Simulation summary

Calculations on Sn4Au2NiPd (P-3m1, #164) (-1.2% biaxial strain parallel to (0001)) with PBE yield a density of states within about 0.2 eV of the Fermi level of 0.370 states/eV per atom.

Calculations on tetragonal perovskite RuSrO3 (I4/mcm, #140) with SCAN yield a density of states within about 0.2 eV of the Fermi level of 0.248 states/eV per atom, a spin polarisation near the Fermi level of -98.12 % and a largest spin moment on one atom of 1.390 μB. Measurements on RuSrO3 (perovskite, Pnma) find an ordered moment of 1.4 μB (for Ru, neutron diffraction).

Calculations on VW2NbSi5 (Cm, #8) with PBE yield a density of states within about 0.2 eV of the Fermi level of 0.325 states/eV per atom.

Calculations on δ-TiH2 (Fm-3m) (-2.4% uniaxial strain along [111]) with SCAN yield a density of states within about 0.2 eV of the Fermi level of 0.429 states/eV per atom, a mean Fermi velocity of 2.232 10⁵ m/s, an energy relative to the unstrained cell of -2.299 meV/atom and a uniaxial stress, positive in tension of 1.815 GPa.

Calculations on TiZrSi2 (P2_1/m, #11) (+3% biaxial strain in (100), no Poisson relaxation) with PBE yield a density of states within about 0.2 eV of the Fermi level of 0.321 states/eV per atom, an energy relative to the unstrained cell of 29.20 meV/atom and a mean in-plane stress, positive in tension of 8.732 GPa.

Calculations on CaSn (Cmcm) with PBE yield a density of states within about 0.2 eV of the Fermi level of 0.493 states/eV per atom and a mean Fermi velocity of 4.329 10⁵ m/s.

Calculations on MoZrTe4 (P-6m2, #187) (+3% biaxial strain parallel to (0001)) with LDA (remark: doubtful) yield a density of states within about 0.2 eV of the Fermi level of 0.303 states/eV per atom.

Calculations on Ge4C (Imma, #74) with PW91 yield a density of states within about 0.2 eV of the Fermi level of 0.180 states/eV per atom.

Calculations on InCuAuCo (F-43m, #216) (-3.6% biaxial strain parallel to (110)) with r2SCAN yield a density of states within about 0.2 eV of the Fermi level of 0.466 states/eV per atom, a mean Fermi velocity of 6.507 10⁵ m/s, a spin polarisation near the Fermi level of -42.99 % and a largest spin moment on one atom of 1.576 μB.

With WC, we obtain for CuLi2P (Fm-3m, #225) a density of states within about 0.2 eV of the Fermi level of 0.292 states/eV per atom and a mean Fermi velocity of 5.302 10⁵ m/s.

With PW91, we obtain for CuCs2F6 (Fm-3m, #225) (-4.5% biaxial strain in (001), no Poisson relaxation) a density of states within about 0.2 eV of the Fermi level of 0.565 states/eV per atom, a spin polarisation near the Fermi level of 99.80 %, a largest spin moment on one atom of 0.447 μB, an energy relative to the unstrained cell of 10.84 meV/atom and a mean in-plane stress, positive in tension of -2.287 GPa.

Calculations on NiCoHfSi2 (I-4m2, #119) (under uniaxial strain of +3% in the [001] direction) with PBE yield a density of states within about 0.2 eV of the Fermi level of 0.648 states/eV per atom, a spin polarisation near the Fermi level of 13.33 %, a largest spin moment on one atom of 0.378 μB, an energy relative to the unstrained cell of 7.202 meV/atom and a uniaxial stress, positive in tension of 5.513 GPa.

With rev-vdW-DF2, we obtain for Sn3CuO4 (P4mm, #99) (1.5 GPa) a density of states within about 0.2 eV of the Fermi level of 0.216 states/eV per atom.

Calculations on α-MoB2 (-3% biaxial strain parallel to (0001)) with r2SCAN yield a density of states within about 0.2 eV of the Fermi level of 0.485 states/eV per atom, a mean Fermi velocity of 6.610 10⁵ m/s, an energy relative to the unstrained cell of 29.12 meV/atom and a mean in-plane stress, positive in tension of -19.46 GPa.

Calculations on VGaPb2O6 (P4/mmm, #123) (12 GPa) with PBE (remark: doubtful: the k-mesh, or the interpolation on it, may be too coarse) yield a density of states within about 0.2 eV of the Fermi level of 0.056 states/eV per atom.

With PBE, we obtain for PtNi (P3m1, #156) (-0.8% biaxial strain parallel to (11-20)) a density of states within about 0.2 eV of the Fermi level of 1.526 states/eV per atom, a spin polarisation near the Fermi level of -61.85 %, a largest spin moment on one atom of 0.812 μB, an energy relative to the unstrained cell of 2.035 meV/atom and a mean in-plane stress, positive in tension of -2.929 GPa. As measured, unstrained Ni0.5Pt0.5 (alloy, Fm-3m) has an ordered moment of 0.28 μB (for Ni, magnetic diffuse neutron scattering).

Calculations on In2Pd3Ag3Au2 (Pm, #6) (Pm-ordered, unlike-pair fraction 67%) with WC yield a density of states within about 0.2 eV of the Fermi level of 0.321 states/eV per atom.

With PBEsol, we obtain for MoZr3N2 (Imm2, #44) a density of states within about 0.2 eV of the Fermi level of 0.546 states/eV per atom.

With PBE+D3(BJ), we obtain for PtTiSe2Te2 (Pm, #6) (remark: doubtful) a density of states within about 0.2 eV of the Fermi level of 0.202 states/eV per atom.

Calculations on LiSb2 (Cmcm, #63) (+1.5% biaxial strain in (100), no Poisson relaxation) with r²SCAN+D3(BJ) yield a density of states within about 0.2 eV of the Fermi level of 0.319 states/eV per atom.

Calculations on AuInSn2 (P4mm) with PBE (remark: doubtful: the k-mesh, or the interpolation on it, may be too coarse) yield a density of states within about 0.2 eV of the Fermi level of 0.462 states/eV per atom and a mean Fermi velocity of 8.049 10⁵ m/s.

With r²SCAN+rVV10, we obtain for SnNbS3Se (P3m1, #156) a density of states within about 0.2 eV of the Fermi level of 0.354 states/eV per atom.

With PBEsol, we obtain for C54 TiGe2 (Fddd) (+1.5% uniaxial strain along [010], other dimensions held) a density of states within about 0.2 eV of the Fermi level of 0.363 states/eV per atom, an energy relative to the unstrained cell of 2.614 meV/atom and a uniaxial stress, positive in tension of 3.708 GPa.

Calculations on NbRbF3 (Pm-3m, #221) (16 GPa) with PBE yield a density of states within about 0.2 eV of the Fermi level of 0.967 states/eV per atom.

Calculations on Pd2CoFe2 (I4mm, #107) with LDA yield a density of states within about 0.2 eV of the Fermi level of 0.878 states/eV per atom, a spin polarisation near the Fermi level of -61.59 % and a largest spin moment on one atom of 2.864 μB.

Calculations on AlCu2Ni (F-43m, #216) with LAK yield a density of states within about 0.2 eV of the Fermi level of 0.404 states/eV per atom and a mean Fermi velocity of 8.118 10⁵ m/s.

With MS2, we obtain for WMoN2 (Imm2) a density of states within about 0.2 eV of the Fermi level of 0.418 states/eV per atom.

Calculations on In2RhLi (Fm-3m, #225) with r2SCAN yield a density of states within about 0.2 eV of the Fermi level of 0.351 states/eV per atom, a mean Fermi velocity of 9.537 10⁵ m/s, a shear modulus (Hill average) of 41.74 GPa, a Young's modulus (Hill average) of 110.3 GPa, an elastic constant C11 of 127.5 GPa and an elastic constant C12 of 90.18 GPa.

With PBEsol, we obtain for body-centered cubic Mo (9 GPa) a density of states within about 0.2 eV of the Fermi level of 0.613 states/eV per atom, a mean Fermi velocity of 8.282 10⁵ m/s and a melting point of 3080 K. As measured, Mo (bcc, Im-3m) at ambient pressure has a melting point of 2880 K.

Calculations on PdCo (P3m1, #156) (under uniaxial strain of -2.4% in the [0001] direction) with PBE yield a density of states within about 0.2 eV of the Fermi level of 1.014 states/eV per atom, a spin polarisation near the Fermi level of -71.10 %, a largest spin moment on one atom of 2.040 μB, an energy relative to the unstrained cell of 5.973 meV/atom and a uniaxial stress, positive in tension of -6.216 GPa. As measured, unstrained Co0.5Pd0.5 (alloy, Fm-3m) has an ordered moment of 1.97 μB (for Co, magnetic diffuse neutron scattering).

With PBEsol, we obtain for H-phase Ti2SC a density of states within about 0.2 eV of the Fermi level of 0.247 states/eV per atom.

With PBE+D3(BJ)-ATM+SOC, we obtain for TaSc (P-3m1, #164) a density of states within about 0.2 eV of the Fermi level of 1.197 states/eV per atom and a mean Fermi velocity of 2.052 10⁵ m/s.